Computed values

In5PAs2Sb2 [R3m] (+2% biaxial strain in the (0001) plane) was studied in MACE-MPA-0 (machine-learned potential), where its E_strain equals 7.070 meV atom⁻¹ and its average in-plane normal stress (+ tensile, − compressive) equals 1.766 GPa.

orthorhombic Al2ScGaO6 [Pmma] (Pmma ordering, 33% unlike pairs) was studied in PBEsol, where its E_form equals -2.84 eV per atom.

Within MEAM (force field), tetragonal NiFeMn2 [P4/mmm] (-1.5% isotropic strain within the (100) plane) is found to have an E_strain of -1.583 meV atom⁻¹ and an average in-plane normal stress (+ tensile, − compressive) of 1.940 GPa.

Within PBE+D3(BJ), WSe3 [P4/mbm] (+1.5% biaxial strain in the (001) plane, other dimensions held) is found to have an E_strain of 0.801 meV atom⁻¹ and an average in-plane normal stress (+ tensile, − compressive) of 0.275 GPa.

Within PBE, a freestanding sheet of Sn3HfSe6S2 is found to have an IP of 5.92 eV.

Within LDA, trigonal GaB5N4As2 [P3m1] (at p = 4 GPa) is found to have a cell volume per atom of 10.3 Å³/atom.

PX-phase lead titanate (+2% [001] uniaxial strain) was studied in HSE06, where its calculated lowest direct band-gap energy E_dir equals 3.579 eV.

La2ScYO6 [P4/mmm] was studied in PBE (remark: doubtful), where its hole effective mass mh* harmonically averaged over directions equals 0.714 m_e.

Within PBE, orthorhombic lanthanum tantalate (-1.2% isotropic strain within the (001) plane) is found to have a cell parameter a of 3.924 Å, a length of lattice vector b of 14.81 Å, a lattice parameter c of 5.731 Å, a ρ of 7.653 g/cm³, a ⟨dNN⟩ of 2.032 Å and a minimum first-shell distance around Ta of 1.913 Å. As measured, LaTaO4 (Cmc21) has a = 3.935, b = 14.757, c = 5.633 Å (diffraction, on the paper's own axes).

trigonal AlGaN2 [P3m1] (-1.2% isotropic strain within the (0001) plane) was studied in PBE, where its out-of-plane strain normal to (0001) equals 0.570 %.

Within PBEsol, rhombohedral Ge7S2Se5 [R-3m] is found to have a cell volume per atom of 21.6 Å³/atom.

Within PET-OMat-S (machine-learned potential), B1 strontium sulfide is found to have a cell volume per atom of 27.9 Å³/atom. Experimentally, it has a volume of 27.14 Å³/atom (diffraction).

Within PBEsol, trigonal K2As2SnS6 [P-3] is found to have a cell volume per atom of 25.2 Å³/atom. When it is measured, the volume is 25.59 Å³/atom (293 K, diffraction).

Within LDA, VSn4S9Se [P3m1] is found to have a density of states within about 0.4 eV of the Fermi energy of 0.204 states/eV per atom, a spin polarisation of the electronic states near the Fermi level of 66.60 % and a maximum local spin moment of 1.096 μ_B.

Within PET-MAD-S 1.6+D3(BJ) (machine-learned potential), GaAl5As6 [P3m1] is found to have a cell volume per atom of 22.6 Å³/atom.

hexagonal ReZrSi [P-62m] was studied in PBEsol, where its cell volume per atom equals 15.8 Å³/atom.